Computed values

Crystal	Space group	Functional	Average volume per atom [Å³ per atom]	measured
Mg2CaP2	P-3m1	r²SCAN	22	-
HfPo2Te3	Cmcm	vdW-DF3-opt2	35	-
YSbTe4	Pm	optB86b-vdW	32	-
Al4CuZr	I4/mmm	r²SCAN	16	-
Be3AgCu5Mn	P4mm	r²SCAN	11	-
PdYSi2	Cmcm	r²SCAN+rVV10	18	-
Cu2ZnHfTe4	P-42m	r²SCAN+rVV10	27	-
MoO3	R3c	r²SCAN	13	MoO3 (Pnma): volume = 12.68 Å³/atom (diffraction)
Zn2AgBO4	I-42m	HSE06	10	-
In2CdPtPd2	Pmc2_1	PBEsol	17	-
NiGa2O4	Imma	r²SCAN+U+rVV10	10	-
pyrite PtP2	-	r²SCAN	16	volume = 15.40 Å³/atom (diffraction)
Be2Ge3O8	Pmn2_1	r²SCAN	9	-
NbZrSc2N4	P4/mmm	r²SCAN	11	-
Nd2BiO2	I4/mmm	r²SCAN+rVV10	22	-
ZnGeAs2	P-4m2	HSE06	23	ZnGeAs2 (I-42d): volume = 22.40 Å³/atom (diffraction)
LaBaCsTe7	Cmcm	rev-vdW-DF2	37	-
Ga3SbP2	Imm2	HSE06	23	-
DyMg3	Fm-3m	r²SCAN	24	volume = 23.99 Å³/atom (diffraction)
GaInS2	Pnma	r²SCAN+rVV10	23	-
AlIn3Cu2	P-4m2	r²SCAN	19	-
Ta2Ba2O7	Cmcm	r²SCAN	15	-
BeZr6I12	R-3	r²SCAN	34	-
NaBa2Ag(BO3)2	P21/c	r²SCAN	15	-